First-principles data

(101) thallium gallium telluride surface in I4/mcm, 10.5 Å film by HSE06@PBE => electron affinity (EA) 3.97 eV
NaSe₂Y in R3̄m by r2SCAN => static relative permittivity 12.8
(001) α-chromium surface, 12.7 Å film by MEAM (force field) => surface energy γ 2.35 J m-2 [observed: Cr (bcc, Im-3m): mean surface energy 2.2 J/m²]
AlInPSb in P3m1, neutral phosphorus on the aluminum site (P_{Al}), 36-atom cell by r2SCAN0 => total magnetization of the cell 0.000 μB, highest spin magnetic moment among all atomic sites 0.001 μB
AlBr₆Sc in R3̄ by PW91 => effective mass of electrons 1.36 m0
(100) AlGaN₂ surface in Pmn2₁, 4.7 Å film by HSE06@PBE => electron affinity (EA) 3.45 eV
MoS₂Te₂W in Cm, two-dimensional crystal, 1 layer by rev-vdW-DF2 => formation energy per atom -0.48 eV atom⁻¹
SSiTh in I4/mmm, oxygen-on-sulfur substitution (O_{S}), 1 in 10 by r2SCAN => length of lattice vector a 3.866 Å, c lattice constant 17.30 Å, ⟨d⟩ from the doped site to its 5 NNs 2.813 Å, per-atom volume change ΔV/V_0 -1.893 %
CdHgS₂ in P3m1 by rev-vdW-DF2 => cell volume per atom 26.4 Å³ per atom
Al₄C₂Si, film, in (112̄0) orientation,, about 7 Å thick (on the ordered crystal's own axes) by PBE => IP 4.15 eV
(112̄0) Cu₄NaSb₂ surface in R3̄m, 6.4 Å film by PBE => DOS within ~0.2 eV of E_F 0.361 states/eV per atom
InAl2As2Sb in Imm2, (010) surface, 8.5 Å film by HSE06@PBE => electron affinity (EA) 3.87 eV
NbSiC2 in R3m by PBE => length of lattice vector a 3.207 Å, c lattice constant 16.70 Å, theoretical density 4.857 g/cm3, mean nearest-neighbour distance 1.966 Å, shortest interatomic distance 1.927 Å
Al₄BaGe₄Zr in P2/m by SevenNet-l3i5 (machine-learned potential) (remark: doubtful: it relaxed to a cell whose proportions differ from the given one's by over 8%) => G_H 18.52 GPa, Young's modulus (Voigt–Reuss–Hill average) 50.78 GPa, ν_H 0.371
(110) MoW surface in Cmme, 7.7 Å film by PBEsol => computed bandgap 0.00 eV
(110) gallium phosphide surface, 3.8 Å film by PBEsol => mean nearest-neighbour distance 2.282 Å, extent of the slab's atomic coordinates along the surface normal 2.332 Å, shortest interatomic distance 2.282 Å
HfN₂Zr in Pm, neutral vacant nitrogen site (Va_{N}) (site 1 of 6), 24-atom cell by r2SCAN => DOS within ~0.4 eV of E_F 0.311 states/eV per atom
SSeSn in P3m1 by PBE+D3(BJ) => effective mass of electrons 0.32 m0
TaWS4 in P-6m2, I substituting for S (next to 3 Ta), 1 in 16 by r2SCAN+rVV10 (remark: doubtful: it includes the strain energy of another functional's geometry) => substitution energy 0.63 eV
MgAl7 in R-3m, (11-20) surface, 4.3 Å film by PBEsol => mean nearest-neighbour distance 2.816 Å, extent of the slab's atomic coordinates along the surface normal 3.270 Å, shortest interatomic distance 2.770 Å
(110) AlInN₅Sc₃ surface in I4mm, 6.7 Å film by PBEsol => surface energy γ 1.10 J m-2
MoSe₄W in Pmma, two-dimensional crystal, 4 layers by optB88-vdW => effective mass of electrons 0.71 m0
SiGe5C6 in P31m, (10-10) surface, 14.3 Å film by LDA => electron affinity (EA) 4.37 eV
GeMoSi₃W in P4mm, neutral germanium on the molybdenum site (Ge_{Mo}), 24-atom cell by PBEsol => DOS within ~0.4 eV of E_F 0.301 states/eV per atom
As₂Ga₆PSb₃ in Pm by PET-OMat-S (machine-learned potential) => cell volume per atom 26.2 Å³ per atom
Ge3Si2C in P3m1, Al substituting for Ge (site 2 of 3), 8.33% Al by PBEsol => DOS within ~0.4 eV of E_F 0.142 states/eV per atom
Ni₃Sb₂Sn₂ in C2/m, under -1% of biaxial strain in the (001) plane (on the ordered crystal's own axes) by LAK => DOS within ~0.4 eV of E_F 0.403 states/eV per atom
(100) AlAs₃In₄P₂ surface in I4̄m2, 4.2 Å film by PBEsol => electron affinity (EA) 3.66 eV
ferroelectric lithium tantalate by PBE => cell volume per atom 10.8 Å³ per atom [observed: volume 10.57 Å³/atom (293 K, diffraction)]
C₄MoSi₃ in P3m1 by GFN1-xTB (tight binding) => DOS within ~0.4 eV of E_F 0.377 states/eV per atom
(101̄0) hafnium indium carbide MAX phase surface, 14.4 Å film by vdW-DF-cx (remark: doubtful: it includes the strain energy of another functional's geometry) => surface energy γ 2.80 J m-2
(0001) Ag₂In₃ surface in P3̄m1, 17.5 Å film by r2SCAN+D4 => work function 4.37 eV